Calculated properties

compound, space group, case, theory, remark, result, observed
O₃RbSn₂Tl, R3̄m, -, HSE06, -, computed band gap 1.30 eV, -
Mn₂O₃, R3̄, under biaxial strain of -2% in the (0001) plane, SevenNet-l3i5 (machine-learned potential), doubtful, volume 10.3 Å³ per atom, unstrained Mn2O3 (R-3): volume = 9.87 Å³/atom (diffraction)
C20H8S2, P21/c, at 1.5 GPa, r2SCAN+D3(BJ), -, lowest optical phonon at the zone centre (negative if imaginary) 47.36 cm⁻¹, -
PtS₂TaTe₂, P2/m, -, rev-vdW-DF2, -, volume 23.1 Å³ per atom, -
CrIr₉V₂, P4/mmm, -, r²SCAN, -, density of states within about 0.4 eV of the Fermi level 0.656 states/eV per atom; spin polarisation near the Fermi level 31.38 %; shear modulus (Hill average) 225.9 GPa; Young's modulus (Hill average) 552.6 GPa; elastic constant C11 555.2 GPa; elastic constant C12 221.4 GPa, -
Sn₃Ta₂Te₁₀, P3̄m1, under biaxial strain of +2% in the (0001) plane, r2SCAN+D3(BJ), -, lattice constant a 4.040 Å; lattice constant c 33.13 Å; density 7.071 g/cm³; mean distance to the nearest neighbour 2.901 Å; shortest distance from Te to its first shell of neighbours 2.857 Å; longest distance from Te to its first shell of neighbours 2.933 Å, -
AlLiS₂, I4̄2d, -, GGA-PBEsol, without LO-TO splitting, highest zone-center phonon 437 cm⁻¹, -
fluorite-type Al₂Au, -, uniaxially strained by -1% along [110], EAM (force field), -, "energy relative to the unstrained cell -7.981 meV/atom; uniaxial stress, positive in tension 0.937 GPa", -
PbW₃, Pm3̄n, -, PET-OMAD-S (machine-learned potential), -, shear modulus (Hill average) 88.82 GPa; Young's modulus (Hill average) 237.2 GPa; elastic constant C11 440.8 GPa; elastic constant C12 138.9 GPa; elastic constant C44 61.35 GPa; Poisson's ratio (Hill average) 0.335, -
Y2Ni3RhB4C2, C222, -, MACE-MPA-0 (machine-learned potential), -, volume 11.3 Å³ per atom, -
NbAlRu, Pmma, -, GGA-PBEsol, -, bulk modulus 186 GPa, -
Ag₃I₆Rb, Cmmm, at 6 GPa, r²SCAN, doubtful, lattice constant b 15.60 Å, -